DFT results

hybrid DFT (HSE06) gives Cs2Ca3Ge8 in R-3 a calculated least direct gap of 1.30 eV. PBE0 predicts that LuYTa2O8 in C2 has a calculated least direct gap of 6.70 eV and a density of 8.66 g/cm³. hybrid DFT (HSE06) gives InN3 in R-3m a calculated least direct gap of 2.25 eV. DFT-PBE predicts that La2MgGeO6 in R-3 has a calculated least direct gap of 4.34 eV. hybrid DFT (HSE06) gives ordered CdSe0.5S0.5 in I-42d a calculated least direct gap of 1.74 eV, a density of 5.12 g/cm³ and an energy above competing phases of 5 meV/atom. hybrid DFT (HSE06) gives yavapaiite-type BaHf(PO4)2 a calculated least direct gap of 6.83 eV, a density of 4.64 g/cm³ and an energy above competing phases of -16 meV/atom. DFT (r2SCAN) gives Li2HgO2 in R-3m a calculated least direct gap of 2.94 eV. hybrid DFT (HSE06) gives TaON in Pnma a calculated least direct gap of 3.40 eV, a density of 12.46 g/cm³ and an energy above competing phases of 275 meV/atom. Experiment gives TaON (C2/m) a smallest direct gap of 2.59 eV (powder, optical). hybrid DFT (HSE06) gives RbPt2S3 in R-3m a calculated least direct gap of 2.17 eV. hybrid DFT (HSE06) predicts that Cd3AsI3 in Amm2 has a calculated least direct gap of 1.65 eV. HSEsol predicts that Tl3InCl6 in P-3 has a calculated least direct gap of 4.46 eV, a density of 4.39 g/cm³ and an energy above competing phases of 12 meV/atom. HSEsol gives Cs2HgPdI6 in I4/mmm a calculated least direct gap of 2.15 eV, a density of 5.37 g/cm³ and an energy above competing phases of 19 meV/atom. hybrid DFT (HSE06) predicts that LiSiON in R3m has a calculated least direct gap of 6.31 eV and a density of 2.85 g/cm³. hybrid DFT (HSE06) predicts that K2P3 in Fddd has a calculated least direct gap of 1.65 eV. hybrid DFT (HSE06) predicts that Sr2CdZrO5 in Ima2 has a calculated least direct gap of 3.99 eV. hybrid DFT (HSE06) predicts that Ag3TeI in R3 has a calculated least direct gap of 1.69 eV. hybrid DFT (HSE06) gives HfBr2F in C2/m a calculated least direct gap of 1.72 eV. hybrid DFT (HSE06) predicts that ordered Mg0.5Cd0.5S in Pna21 has a calculated least direct gap of 3.37 eV. DFT (r2SCAN) gives KMn3AsTe2 in C2/m a calculated least direct gap of 1.37 eV. DFT (r2SCAN) gives BaAg(CN)3 in P21/m a calculated least direct gap of 3.00 eV. hybrid DFT (HSE06) predicts that Rb2WO4 in C2/m has a calculated least direct gap of 6.31 eV. hybrid DFT (HSE06) gives Ba2SbCl in Pnma a calculated least direct gap of 1.65 eV. HSE06+D3 gives KBiS2 in R-3m a calculated least direct gap of 2.47 eV, a density of 5.04 g/cm³ and an energy above competing phases of -77 meV/atom. In the lab, KBiS2 (alloy, Fm-3m) shows a band gap of 1.23 eV (diffuse reflectance). DFT (r2SCAN) predicts that MgB2C2 in Pnma has a calculated least direct gap of 1.68 eV. DFT (r2SCAN) predicts that Na3Au2O4F in C2/m has a calculated least direct gap of 1.94 eV. hybrid DFT (HSE06) gives CaMgTe2 in P-421m a calculated least direct gap of 2.06 eV. hybrid DFT (HSE06) predicts that Si3As4S12 in P23 has a calculated least direct gap of 1.57 eV. DFT (r2SCAN) gives MnCuP in P4/nmm a calculated least direct gap of 0.92 eV. hybrid DFT (HSE06) gives LiMo2S4F in R3m a calculated least direct gap of 2.07 eV. DFT (r2SCAN) predicts that KFeMo2O8 in P-3m1 has a calculated least direct gap of 2.16 eV. DFT (r2SCAN) gives LaSc(BO3)2 in R-3 a calculated least direct gap of 5.31 eV. HSEsol gives BaCu2TiSe4 in Ama2 a calculated least direct gap of 2.08 eV, a density of 5.42 g/cm³ and an energy above competing phases of -21 meV/atom.